DFT results

PET-OMat-S (machine-learned potential) predicts that tetragonal MgIn₂SiN₄ (space group I4̄2m) has an elastic tensor component C44 of 105.8 GPa, a Voigt-Reuss-Hill Poisson ratio ν_VRH of 0.277, a longitudinal wave speed cL in a polycrystal of 6.712 km/s, an aggregate shear-wave velocity VS of 3.728 km/s and a Debye temperature derived from elastic moduli of 521.6 K. vdW-DF2 predicts that orthorhombic CdSr₂MnO₅ (space group Immm) (remark: not the ground state) has a net magnetization of 0.33 μB/atom. DFT-PBEsol gives alpha-cristobalite GeO₂ (remark: doubtful) an atomic volume of 14.9 Å^3/atom. Measurements on GeO2 (P42/mnm) find a volume of 9.26 Å³/atom (diffraction). WC gives monoclinic SnBi₄S₇ (space group Cm) an electron band mass of 0.27 m0. DFT-r2SCAN gives orthorhombic ScIn₃AlN₅ (space group Imm2) (biaxially strained by +2% in the (001) plane) an atomic volume of 14.3 Å^3/atom. DFT-PBEsol predicts that orthorhombic FeAu₂In (space group Pmmm) (+3% axial strain in the [100] direction) has an atomic volume of 16.7 Å^3/atom. MS0 predicts that CrZn3 (space group I4/mmm) (spins alternating (110) planes) has a DOS within ~0.4 eV of EF of 0.456 states/eV per atom and a maximum site-projected spin moment of 3.347 μ_B. DFT-r2SCAN predicts that hexagonal PuF₃ (space group P6₃/m) (remark: doubtful) has a DOS within ~0.2 eV of EF of 1.315 states/eV per atom and an electron spin polarization in an energy window around EF of 100 %. SOGGA gives cubic Ni₇Si (space group Fm3̄m) an atomic volume of 10.3 Å^3/atom. DFT-r2SCAN gives tetragonal Ag₂Cu₅ (space group I4/mmm) (initial space group I4/mmm) an E_form of 0.06 eV atom⁻¹. DFT-r2SCAN predicts that CuSnPAs (space group I212121) (remark: doubtful: it includes the strain energy of another functional's geometry) has an E_form of -0.04 eV atom⁻¹. DFT-PBEsol gives tetragonal TaPd (space group P4/nmm) (+2% axial strain in the [100] direction) a calculated VBM–CBM gap of 0.00 eV.